Calculated properties

At the optPBE-vdW level, In3GaN2SbP (Cm) shows a volume of 21.7 Å3/atom.
According to HISS, NiAs-type SnPt (P6₃/mmc, No. 194) has a volume of 19.9 Å3/atom. Experimentally, it has a volume of 19.81 Å³/atom (diffraction).